Simulation summary

| compound | symmetry | system | theory | remark | ω_max(Γ) [cm-1] | measured |
|---|---|---|---|---|---|---|
| Sc₃GeSe₂ | Immm | +3% uniaxial deformation along [100], cell otherwise fixed | PBEsol | without LO-TO splitting | 256 | - |
| NdNi₄Ag | F-43m | - | PBEsol | without LO-TO splitting | 314 | - |
| SbInS3 | R3c | - | PBEsol | without LO-TO splitting | 304 | - |
| Fe₂Pd₃Au | P4/mmm | - | r2SCAN | without LO-TO splitting | 250 | - |
| Hg₂GeTe₄ | I-4 | sheared by +2.25% between the [001] and [100] axes | r2SCAN | without LO-TO splitting | 229 | - |
| Cd₃HgS₂Se₂ | R3m | +3% biaxial (10-10) strain at constant perpendicular cell length | PET-MAD-S 1.6 (machine-learned potential) | without LO-TO splitting | 259 | - |
| RbKPdBr₄ | Pmmm | P = 3 GPa | r2SCAN | without LO-TO splitting | 256 | - |
| Z-phase TaCrN | P4/nmm | (001) plane strained biaxially by +0.75% | r2SCAN | without LO-TO splitting | 585 | - |
| ZrPdAgSn | F-43m | - | PBEsol | without LO-TO splitting | 154 | - |
| Cs₂SrFeO₆ | Fm-3m | - | r2SCAN | not the ground state; doubtful; without LO-TO splitting | 646 | - |
| HfSH₂ | R3m | same cell size and shape as HfSeH₂ | PBEsol | without LO-TO splitting | 1402 | - |
| ZrFeRhGa | F-43m | P = 6 GPa | r2SCAN | without LO-TO splitting | 247 | - |
| yttrium scandate (YScO₃) | Imma | - | HSE06 | without LO-TO splitting | 708 | - |
| AgCd2TlSe4 | I-42m | - | r2SCAN | without LO-TO splitting | 186 | - |
| Sc₂PdAg | P4/mmm | - | MACE-MPA-0 (machine-learned potential) | without LO-TO splitting | 183 | - |
| SiB6 | Pm-3m | - | PET-OMat-S (machine-learned potential) | without LO-TO splitting | 1270 | - |
| ZrGaTl₂ | I4/mmm | - | r2SCAN | without LO-TO splitting | 163 | - |
| Ir₃Sn₂Pb | R32 | - | PET-OMat-S (machine-learned potential) | without LO-TO splitting | 181 | - |
| TiV₂SiC₄ | P3m1 | same cell size and shape as TiMo₂SiC₄ | SevenNet-0 (machine-learned potential) | doubtful: it relaxed to a cell whose proportions differ from the given one's by over 8%; without LO-TO splitting | 633 | - |
| rock-salt indium monoselenide | Fm-3m | (001) plane strained biaxially by +2.25% | r2SCAN | doubtful: the k-mesh, or the interpolation on it, may be too coarse; without LO-TO splitting | 128 | unstrained InSe (gamma (layered), R3m): highest zone-centre phonon 227 cm⁻¹ (Raman) |
| La3P2S | Immm | - | MACE-MPA-0 (machine-learned potential) | without LO-TO splitting | 246 | - |
| AgSn₃ | R-3m | - | PBEsol | without LO-TO splitting | 140 | - |
| PdCu₂In | P4/mmm | - | PET-OMAD-S (machine-learned potential) | without LO-TO splitting | 210 | - |
| 2H-silicon carbide | P6₃mc | sheared by +3.6% between the [11-20] and [1-100] axes | r2SCAN | without LO-TO splitting | 848 | unstrained SiC (3-layer polytype, F-43m): highest zone-centre phonon 795 cm⁻¹ (Raman) |